At the PBEsol+DMFT level, cubic perovskite BaNbO3 shows a largest lasting moment of a d shell in the paramagnet of 0.199 μB, a largest instantaneous moment of a d shell of 1.488 μB and a mass enhancement of the quasiparticles of 1.240.

At the r2SCAN meta-GGA level, Ba2RuNbO6 (space group Fm-3m, no. 225) shows a volume of 13.3 Å³ per atom.

According to HSE06 hybrid DFT, SnSe2 (space group I-42d, no. 122) has a median energy of the optical transitions of 5.478 eV.

At the HSE12s level, a 2D form of Te2Se (double layer, interlayer rotation 180°, Te–Te eclipsed across the interface) shows a theoretical band gap of 0.63 eV.

At the GFN1-xTB (tight binding) level, cubic BAs (space group F-43m) shows a volume of 13.0 Å³ per atom. Experimentally, it has a volume of 13.63 Å³/atom (diffraction).

According to PET-MAD-S 1.6 (machine-learned potential), Pt6AlGa (space group R-3m) (2 + 2 superlattice) has a volume of 14.9 Å³ per atom.

According to DFT (PBEsol), Sc2Pt2Pd2ZnCd (space group P-4m2, no. 115) (2:2 superlattice) has a volume of 16.0 Å³ per atom.

According to evGW0@r2SCAN, Rb2AgAuC4 (space group P-4m2, no. 115) (2:2 superlattice) has a theoretical band gap of 4.17 eV.

At the PET-OMAD-S+D3(BJ) (machine-learned potential) level, CsKBa2Sb2 (space group P-6m2) (2 + 2 superlattice) shows an energy of formation of -0.86 eV per atom.

According to DFT (PBEsol), TaTi (space group P4/nmm, no. 129) (2:2 superlattice) has a volume of 17.2 Å³ per atom.

At the r2SCAN meta-GGA level, VWB4 (space group Pmma, no. 51) (2:2 superlattice) shows an energy of formation of -0.40 eV per atom.

According to DFT-LDA, Pu2Ir3Rh3B4 (space group P6/mmm) (1 + 1 superlattice) (remark: doubtful: it includes the strain energy of another functional's geometry) has an energy of formation of -0.57 eV per atom.

At the r2SCAN0 level, CsNaZn2P2 (space group P4mm, no. 99) shows a theoretical band gap of 2.03 eV.

According to DFT (PBEsol), Fe2CuCo2NiCdGa (space group Pmm2, no. 25) (3:3 superlattice) has a volume of 12.1 Å³ per atom.

According to mBEEF, Co10CuPd (space group P-6m2, no. 187) (1:1 superlattice) has a net moment of 1.49 μB per atom.

At the HSE06 hybrid DFT level, Ti2Ta2NbWCo2 (space group P-4m2, no. 115) (2:2 superlattice) shows an energy of formation of 0.05 eV per atom.

According to LAK, K4Sn4As2SbP (space group Cm, no. 8) (remark: doubtful: it includes the strain energy of another functional's geometry) has an energy of formation of -0.42 eV per atom.

According to TASK, Ca2Pb4Te3Se3 (space group Pmmm, no. 47) (1:1 superlattice) (remark: doubtful) has a hole mass (harmonic mean over directions) of 0.226 m_e.

At the HSE06 hybrid DFT level, Zn2STe (space group I-42d, no. 122) shows a density of 5.006 g/cm³, a mean distance to the nearest neighbour of 2.442 Å, a lattice constant a of 5.784 Å, a lattice constant c of 11.52 Å and a mean distance from Te to its 4 nearest neighbours of 2.640 Å.

According to DFT (PBEsol), Ca2PN3 (space group Cmc21) has an energy of formation of -1.19 eV per atom.

At the DFT (PBEsol) level, cubic perovskite YAlO3 (space group Pm-3m, no. 221) shows an extinction coefficient at 193 nm of 1.471, a long-wavelength refractive index (mean over directions) of 2.164 and a birefringence (extraordinary less ordinary index) of 0.000. In the lab, YAlO3 (Pnma) shows a refractive index of 1.95 and a size of the birefringence of 0.017 (single crystal, at 589 nm).

According to TM, MgAlGaSe4 (space group P222, no. 16) (3:3 superlattice) has a mean electron mass of 0.22 electron masses.

According to RPA@r2SCAN, CsPbP (space group R3m, no. 160) has an energy of formation of -0.35 eV per atom.

According to DFT (PBEsol), SrMg3Ag2 (space group P6/mmm, no. 191) has an energy of formation of -0.20 eV per atom.